DFT results

When PtSi (Pnma) is measured, the formation enthalpy is -120 kJ/mol (298.15 K).
Task: estimate the PET-OMAD-S (machine-learned potential) result for PtSi [P6₃/mmc, #194].
Answer: formation enthalpy -0.62 eV/atom

Task: estimate the DFT (PBEsol) result for ordered CdSe₀.₆₂₅Te₀.₃₇₅ [P3m1, #156] (ε_biax = -3% in the (0001) plane).
Answer: avg. in-plane stress (+ = tension) -2.391 GPa

Q: What does DFT (PBEsol) give for MgPtScSi [P6₃mc, #186] (uniaxially strained by -4.5% along [11̄00])?
A: The a is 4.174 angstrom, the c-axis lattice parameter is 8.823 angstrom, the calculated density is 7.097 g cm⁻³, the mean NN distance is 2.568 angstrom, the smallest first-neighbour distance of platinum is 2.418 angstrom and the maximum distance from Pt to its first-shell neighbors is 2.486 angstrom.

Q: What does DFT (PBE) give for TaSiC2 [P3m1]?
A: The density of states N(E) averaged over approximately EF ± 0.2 eV is 0.217 states/eV per atom.